First-principles data

[PBE] ZrTi3O8 (P-4m2), -1.5% uniaxial strain along [001]: a = 3.878 Å, c-axis length = 9.830 Å, density = 4.075 g/cm3, mean distance to the closest neighbouring atom = 1.978 Å, shortest Zr–neighbor distance in the first coordination shell = 2.027 Å, longest Zr bond length in the first coordination shell = 2.195 Å
[PBE] Li6CSe (P-6m2), on the lattice of Li6CS: electronic density of states near the Fermi level (within about 0.2 eV) = 0.106 states/eV per atom
[PBEsol] SiO2 (P6222): volume per atom = 13.9 Å³/atom [lab value: volume = 13.23 Å³/atom (diffraction)]
[SCAN] AuCoSe2 (R3m) (remark: doubtful: it includes the strain energy of another functional's geometry): enthalpy of formation = 0.07 eV/atom